DFT results

WC predicts that Ca2YTe3 (P-3m1) has a theoretical band gap of 0.0 eV. GGA-PBEsol gives MoPSb (Cmc2_1) (-2.4% biaxial (100) strain at constant perpendicular cell length) a theoretical band gap of 0.0 eV. r²SCAN gives MgGeS3 (C2/c) a theoretical band gap of 1.8 eV. HSEsol predicts that strontium nickel tungstate (Sr2NiWO6) (I4/m) (uniaxially strained by +2% along [001]) has a theoretical band gap of 3.8 eV. Experiment gives unstrained Sr2NiWO6 (I4/m) a band gap of 3.3 eV (powder, UV-vis diffuse reflectance).